Calculated properties

At the r2SCAN+rVV10 level, the (101) surface of In2SbAs (space group I-42d) shows a surface energy of 0.8 J/m2.
According to r²SCAN, Ru5Ir (space group P-62m) has an energy of formation of 0.0 eV/atom.
At the r²SCAN level, orthorhombic Ir2Pd (space group Immm) shows a density of 18.93 g/cm³, an energy above competing phases of 120 meV/atom, a cohesive energy of 6.00 eV/atom and a states at Fermi level of 1.13 per eV per atom.
According to r2SCANh, TlSe-type TlInTe2 has a net moment of 0.0 μB/atom.
According to r2SCAN, against HSE06's band edges, interstitial Mn in alpha-PbO2-type SnO2 (space group Pbcn) has a defect's deepest level, from the nearer band edge of 1.34 eV.
At the r²SCAN level, the point defect V_O^× in monoclinic Zn2Mn3O8 (space group C2/m) shows a change of the net moment by a vacancy of 0.00 μB.
According to RPBE, the (20-21) surface of PrNi4B (space group P6/mmm) (no spin) has a surface energy of 1.6 J/m2.
According to HSE06 with spin-orbit coupling where it matters, at 300 K, monoclinic LaTaO4 has a density-of-states mass of the electrons in HSE06 of 2.69 mₑ.
According to DD-r2SCANH with spin-orbit coupling, tetragonal KMgBi (space group P4/nmm) has a calculated band gap of 0.8 eV. Experimentally, it has a band gap of 0.02 eV (single crystal, 5.2 K, scanning tunnelling spectroscopy).
At the r2SCAN+rVV10 level, orthorhombic SrPdIn4 (space group Cmcm) shows a volume of 24 Å³/atom.
According to PBEsol, the orthorhombic Ca2In (100) surface (space group Pnma) (remark: perhaps lowered by a distortion) has a surface energy of 0.7 J/m2.
At the r²SCAN level, triclinic Ti4Ta2Nb5 (space group P-1) shows a bulk modulus of 150 GPa.
At the PBEsol level, cubic Sr4Ir6O19 (space group I23) shows a bulk modulus of 114 GPa.
According to r²SCAN, orthorhombic Ti3Pd7 (space group Pmmm) has an energy of formation of -0.6 eV/atom.
At the the study of doping limits (r2SCAN, against HSE06's band edges) level, orthorhombic BaYCuSe3 (space group Cmcm) shows a n-type doping limit below the conduction-band bottom of 0.49 eV, a p-type doping limit above the valence-band top of -0.46 eV and a lower doping limit of -0.46 eV.
According to r²SCAN, the tetragonal YMg8Cu4 (411) surface (space group I4/mmm) has a surface energy of 1.1 J/m2.